crystal, symmetry, case, observed, functional, remark, result
B2 PdIn, -, "Sb_Pd, 1/16 substitution", -, r2SCAN+SOC, -, density of states within about 0.4 eV of the Fermi level 0.319 states/eV per atom
Sc4BiTe2Se, "I4/mmm, tetragonal", -, -, PET-OMat-S (machine-learned potential), -, elastic constant C44 14.73 GPa; highest zone-centre vibration of the computed cell 218.1 cm⁻¹; energy of mixing from Sc4BiTe3 and Sc4BiSe3 in the I4/mmm structure 12.09 meV/atom; Poisson's ratio (Hill average) 0.304; longitudinal speed of sound in a polycrystal 4.048 km/s; transverse speed of sound in a polycrystal 2.148 km/s
Ru2Cl5I, Amm2, "neutral Cl vacancy (site 2 of 3), 32-atom cell, from the pure elements", -, rVV10, -, formation energy 2.69 eV
Ti3TaCo4Si4, "Pmm2, orthorhombic", -, -, HSE06 hybrid DFT, -, calculated band gap 0.00 eV
GdPdIn, "P-62m, hexagonal", -, -, r2SCAN meta-GGA, -, density of states within about 0.2 eV of the Fermi level 0.579 states/eV per atom; spin polarisation near the Fermi level -4.19 %; largest spin moment on one atom 7.192 μB
MgZr3Pt2PdIn2, "Amm2, orthorhombic", -, -, HSE06 hybrid DFT, -, density of states within about 0.2 eV of the Fermi level 0.315 states/eV per atom
In2Si2O7, "C2/m, monoclinic", "Rh_In, 1/8 substitution", -, r2SCAN meta-GGA, -, substitution energy 3.47 eV
CaCrF5, C2/c, -, -, PBEsol+DMFT, -, calculated band gap 4.46 eV
τ4-FeAl3Si2, "Pbcn, orthorhombic", "Mn_Fe, 1/4 substitution", -, r2SCAN meta-GGA, -, substitution energy 0.17 eV
Hf3S5Te, "P31m, trigonal", "two-dimensional structure, 1 layer thick", -, r2SCAN+D3(BJ), -, ionization potential 6.15 eV
CaSn4Se6, Cmm2, "(010) surface, 8.8 Å film", -, r2SCAN meta-GGA, doubtful, density of states within about 0.2 eV of the Fermi level 0.398 states/eV per atom
Fe2Si, "P-3m1, trigonal", "(11-20) face, thickness t = 5.8 Å", -, DFT (PBEsol), -, density of states within about 0.2 eV of the Fermi level 0.932 states/eV per atom; spin polarisation near the Fermi level -29.83 %; largest spin moment on one atom 2.497 μB
Y6FeSb2, "P-62m, hexagonal", "Si_Sb, 1/6 substitution", -, r2SCAN meta-GGA, -, density of states within about 0.4 eV of the Fermi level 0.732 states/eV per atom; spin polarisation near the Fermi level 2.02 %; net spin moment of the cell 2.454 μB; largest spin moment on one atom 2.798 μB
KCuS, Pnma, "Te substituting for S, 1 in 8", -, MS0, doubtful: it includes the strain energy of another functional's geometry, substitution energy 0.89 eV
Li3ClI2, "Imm2, orthorhombic", "(100) face, thickness t = 4.3 Å", -, HSE12s, -, calculated smallest direct gap 5.852 eV
CaCuAsF, "P4/nmm, tetragonal", -, -, HSE06 hybrid DFT, -, density of states within about 0.4 eV of the Fermi level 0.244 states/eV per atom
NpOSe, "P4/nmm, tetragonal", "(100) face, thickness t = 9.5 Å", -, DFT (PBEsol), doubtful: the result may have an error that comes from the set-up or the analysis, largest spin moment on one atom 2.899 μB
PtNi8, "I4/mmm, tetragonal", "(100) face, thickness t = 7.5 Å", -, PBEsol+DMFT, -, largest lasting moment of a d shell in the paramagnet 0.685 μB; largest instantaneous moment of a d shell 1.050 μB; mass enhancement of the quasiparticles 2.899
CaHfO3, "R-3, rhombohedral", -, -, r2SCAN+D3(BJ), -, volume 13.4 Å³ per atom
SnPSe3, "Pc, monoclinic", -, band gap = 2.0 eV (77 K), HSE06 hybrid DFT, -, calculated widest gap near the Fermi level 1.725 eV; calculated gap between filled and empty levels 1.725 eV
Ca2Mg6Y, P6/mmm, "neutral Mg vacancy, 27-atom cell", -, DFT-LDA, -, density of states within about 0.4 eV of the Fermi level 0.812 states/eV per atom
δ′-NbN, P63/mmc, "B substituting for N, 1 in 18", -, DFT (PBEsol), -, density of states within about 0.4 eV of the Fermi level 0.265 states/eV per atom
WMo8Pt3, P2/m, "neutral Pt-on-Mo antisite (site 5 of 5), 24-atom cell, from the pure elements", -, r2SCAN meta-GGA, -, formation energy -0.79 eV
ZrAgCu, "P-6m2, hexagonal", "Nb_Zr, 1/12 substitution", -, DFT (PBEsol), doubtful, substitution energy 0.63 eV
UO2Br, "Cmcm, orthorhombic", "two-dimensional structure, 2 ML", -, TASK, -, largest spin moment on one atom 1.176 μB
Cs2TlRuF6, "Fm-3m, cubic", "(110) face, thickness t = 13.0 Å", -, HSE06 hybrid DFT, -, net magnetic moment 0.10 μB per atom
ZrTiO4, -, "(110) film, about 7 Å thick ({100} on the underlying tetragonal axes), with S for the outermost O", -, MS-B86bl, -, ionization potential 6.83 eV
PtNi2Ga, "I-4m2, tetragonal", -, -, r2SCAN meta-GGA, -, density of states within about 0.2 eV of the Fermi level 1.266 states/eV per atom; mean Fermi velocity 2.186 10⁵ m/s
Pd12AgSn3, "P4/mmm, tetragonal", "neutral B_i, 32-atom supercell, referenced to the pure elements", -, MS0, doubtful: it includes the strain energy of another functional's geometry, formation energy -0.65 eV
Tl2O, "R-3m, rhombohedral", -, -, DFT-LDA, doubtful: the gap is so narrow that the bands may be inverted, mean electron effective mass 0.11 electron masses
Co2AlSi2, "P-3m1, trigonal", "In_Al, 1/9 substitution", -, PET-OMAD-S (machine-learned potential), -, substitution energy 2.11 eV
Zr2O, "P42/mnm, tetragonal", "(001) face, thickness t = 4.9 Å", -, vdW-DF3-opt2, -, density of states within about 0.2 eV of the Fermi level 0.757 states/eV per atom